First-principles data

formula	symmetry	system	theory	remark	result	measured
GeTe	Pnma, #62	-	r2SCAN+rVV10	-	V/N 28 Å^3/atom	GeTe (Fm-3m): volume = 27.27 Å³/atom (diffraction)
ordered CaTe0.5S0.5	R3m, #160	-	r²SCAN	-	clamped-ion permittivity ε∞ computed with the r2SCAN functional 3.82	-
Ta2V3Ge	P63/mmc, #194	(10-10) slab	r²SCAN	-	surface energy σ 2.4 J/m²	-
In4GeS4	Pa-3, #205	-	HSE06	-	V/N 26 Å^3/atom	volume = 24.75 Å³/atom (diffraction)
aragonite-type EuCO3	-	-	r²SCAN	the magnetic order is undecided	maximum local magnetic moment 6.77 μB; net magnetization 1.28 T; energy gain of the FM state over the most stable alternative spin configuration 2 meV per magnetic atom	-
stannite CuZn2GaS4	-	-	r²SCAN	-	lattice thermal conductivity along the most conductive direction at 300 K (BTE, r2SCAN) 16.80 W/m-K	-
MgBeSi2P4	I-4, #82	-	AMSET without the carriers' screening of phonons (r2SCAN's bands fitted to HSE06's, with spin-orbit coupling)	-	fraction of electron scattering due to polar phonons in the pure crystal at 600 K 88 %; n-type power factor anisotropy at 600 K (AMSET, best-axis peak over worst-axis value at the same doping) 1.2; maximum n-type power factor along the best axis at 600 K (AMSET) 28.5 μW/(cm K²); electron conductivity σn at 600 K (10¹⁹ electrons/cm³, AMSET) 125 S/cm; μe (n = 10¹⁹ cm⁻³, 600 K, AMSET) 78 cm²/(V s)	-
TiICl2	P-1	-	r2SCAN+U+rVV10	-	ρ_calc 3.47 g/cc; energy above the convex hull of competing phases 10 meV per atom	-
ZrVO4	I41/a, #88	-	r²SCAN	-	net magnetic moment μ 0.2 μB/atom	-
TiW4	C2/m, #12	(20-1) slab	r²SCAN	-	E_vac − EF 4.3 eV	-
Pd5BiSe2	I4/mmm, #139	-	PBEsol	-	resistivity of a square wire of width 8 nm at 300 K 46.6 micro-ohm cm	-
V3Re	Fm-3m, #225	(111) slab	r²SCAN	-	surface energy σ 3.1 J/m²	-
BaGaAlO4	C2, #5	-	HSE06	-	net magnetic moment μ 0.0 μB/atom	-
ilmenite-type MnTiO3	-	-	HSE06, on the structure from r2SCAN+U	-	high-frequency relative permittivity 5.06	-
BaGe6N8	Imm2	-	an optimally tuned hybrid with spin-orbit coupling	-	computed bandgap 4.5 eV	-
BaTa2O6	P-31m, #162	-	HSE06	-	computed Eg^dir 6.12 eV; computed band gap with SOC 5.94 eV; ρ_calc 7.01 g/cc; energy above the convex hull of competing phases -54 meV per atom	BaTa2O6 (hexagonal, P6/mmm): density = 7.65 g/cm³ (experimental density); BaTa2O6 (orthorhombic): band gap = 4.1 eV; BaTa2O6 (tetragonal, P4/mbm): band gap = 3.8 eV
BaRhSn	Pnma, #62	-	r²SCAN	-	formation energy per atom -0.6 eV per atom	-
Nb5Rh	Cmmm	-	PBEsol	-	B0 204 GPa	-
CaPd4Si2	P42/mnm	-	r²SCAN	-	formation energy per atom -0.8 eV per atom	-
Ti4Zn2O	C2/m	-	PBEsol	-	ρ_calc 5.81 g/cc; energy above the convex hull of competing phases 40 meV per atom; electronic density of states at the Fermi level N(EF) 1.03 per eV per atom	-
2H-SnS2	-	-	strained cells' levels (r2SCAN, without spin-orbit coupling)	-	hole deformation potential Ξh 3.3 eV	-
Y6Ag2In	Immm, #71	-	r²SCAN	-	V/N 28 Å^3/atom	-
AgHf4N3	R-3m, #166	temperature: 300, mass of: N, mass: 56.0	Boltzmann equation in the hybrid HSE06, with N's mass set to 56	without scattering by electrons; metallic, and in good metals electrons carry most of the heat; the lattice part leaves out scattering by electrons, so may be too high	BTE-calculated LTC along the b axis at 300 K using the HSE06 hybrid functional with one element assigned a different mass 6.51 W/m-K; lattice thermal conductivity along the c axis at 300 K (BTE, HSE06) with the atomic mass of one element altered 2.32 W/m-K	-
KVO2(SeO4)·H2O	P21/c, #14	(10-2) slab	r²SCAN	-	surface energy σ 0.3 J/m²	-